Calculated properties

| Formula | Symmetry | System | Functional | Remark | Result | measured |
|---|---|---|---|---|---|---|
| barium calcium yttrium telluride Ba2CaYTe4 | P2/m | neutral antisite calcium on the yttrium sublattice, relative to the pure elements, supercell of 32 atoms | r2SCAN | - | energy of formation -0.73 eV | - |
| intermetallic Ti3Ni5 | Amm2 | - | LDA | doubtful: it includes the strain energy of another functional's geometry | mixing energy relative to Ti and Ni in the P63/mmc structure -426.9 meV/atom | - |
| NiAu4Zn3 | P4/mmm | - | PBEsol | without LO-TO splitting | highest phonon wavenumber at q = 0 (without LO–TO splitting) 193 cm⁻¹ | - |
| Sc3Rh2Ag | P4/mmm | neutral Sc vacancy (13-fold site), 24-atom cell | vdW-DF3-opt2 | - | mean density of states in a window of roughly ±0.4 eV centred on E_F 0.608 states/eV per atom | - |
| manganese platinum phosphide MnPt5P | P4/mmm | platinum-site silver (11-fold site), substituted fraction x = 1/20 | r2SCAN | - | mean density of states in a window of roughly ±0.4 eV centred on E_F 0.357 states/eV per atom; DOS spin polarization near E_F 22.50 %; maximum atom-resolved spin moment 4.304 Bohr magnetons | - |
| K4W2OCl10 | I4/mmm | neutral Cl vacancy (3-fold site), 34-atom cell, from the pure elements | PET-OMAD-S (machine-learned potential) | - | energy of formation 2.81 eV | - |
| HfSnSi2O8 | Cmmm | neutral antisite hafnium on the silicon sublattice, 24 atoms per supercell | B1WC | - | theoretical largest spacing between adjacent energy levels near the Fermi level 4.823 eV; theoretical highest occupied to lowest unoccupied eigenvalue gap 4.823 eV | - |
| NiAl2O4 (nickel aluminate) | I41/amd | nickel-site tantalum, substituted fraction x = 1/4 | PBEsol | - | mean density of states in a window of roughly ±0.4 eV centred on E_F 0.314 states/eV per atom; DOS spin polarization near E_F -82.78 %; total spin moment per cell 3 Bohr magnetons; maximum atom-resolved spin moment 1.229 Bohr magnetons | - |
| Sr4As2Te | Fd-3m | strontium-site barium, doped with 12.5% barium | TASK | - | theoretical largest spacing between adjacent energy levels near the Fermi level 2.832 eV; theoretical highest occupied to lowest unoccupied eigenvalue gap 2.832 eV | - |
| Be4B (tetraberyllium boride) | P4/nmm | - | r2SCAN | - | cell length a 3.344 angstrom; length of lattice vector c 7.024 angstrom | a = 3.369, c = 7.05 Å (diffraction) |
| intermetallic CoPd3 | I4/mmm | (100) slab, film thickness 7.6 Å | mBEEF | - | net magnetic moment μ 0.80 Bohr magnetons per atom | - |
| Ni5B3 | Fmmm | Zn substituting for Ni (4-fold site), 1 in 20 | r2SCAN | - | mean density of states in a window of roughly ±0.4 eV centred on E_F 0.465 states/eV per atom | - |
| MgGeN2 (magnesium germanium nitride) | P21/c | (010) slab, film thickness 9.8 Å | r2SCAN-L | - | E_vac − E_CBM 3.08 eV | - |
| YZr2N3 | I4/mmm | (001) surface, 13.9 Å film | r2SCAN | - | mean nearest-neighbour distance 2.239 angstrom; geometric slab thickness excluding atomic radii 11.77 angstrom; separation of the closest pair of atoms 2.145 angstrom | - |
| SrCa2Pd2 | P4/mbm | - | HSE06 | - | mean density of states in a window of roughly ±0.4 eV centred on E_F 0.367 states/eV per atom | - |
| chalcopyrite zinc germanium arsenide | I-42d | zinc-site nickel, doped with 25% nickel | r2SCAN | - | theoretical largest spacing between adjacent energy levels near the Fermi level 0.225 eV; theoretical highest occupied to lowest unoccupied eigenvalue gap 0.000 eV | undoped ZnGeAs2 (I-42d): band gap 1.16 eV (thermal gap, extrapolated to 0 K, conductivity) |
| intermetallic LiCaBi | Pnma | (100) slab, film thickness 11.5 Å | HSE06 | - | ionization potential 3.70 eV | - |
| intermetallic TiIrRh2 | P4/mmm | - | PET-MAD-S 1.6 (machine-learned potential) | - | atomic volume 14.1 Å³/atom | - |
| intermetallic FeRuCoNi | Fmmm | - | LDA | - | net magnetic moment μ 0.71 Bohr magnetons per atom | - |
| Mn2As | - | (110) film, about 8 Å thick | PBEsol | doubtful | cell length a 3.861 angstrom; unit-cell parameter b 5.461 angstrom; mean nearest-neighbour distance 2.332 angstrom; vertical distance between the top and bottom atoms 6.090 angstrom | - |
| intermetallic Co2In3 | P-3m1 | neutral indium self-interstitial, supercell size: 30 atoms, chemical potential limit: In-rich | PBEsol | - | energy of formation 1.64 eV | - |
| Al2PAs | P3m1 | aluminum-site silicon (site 5 of 8), substituted fraction x = 1/32 | PBEsol | doubtful: the moment doesn't fit the electron count, so bands are partly filled on this k-mesh | total spin moment per cell 0.776 Bohr magnetons; maximum atom-resolved spin moment 0.096 Bohr magnetons | - |
| intermetallic CoPdNi2 | P3m1 | - | r2SCAN | without LO-TO splitting | highest phonon wavenumber at q = 0 (without LO–TO splitting) 286 cm⁻¹ | - |
| intermetallic PdCuSn | I4/mmm | (001) slab, film thickness 20.3 Å | r2SCAN | doubtful | mean density of states in a window of roughly ±0.2 eV centred on E_F 0.422 states/eV per atom | - |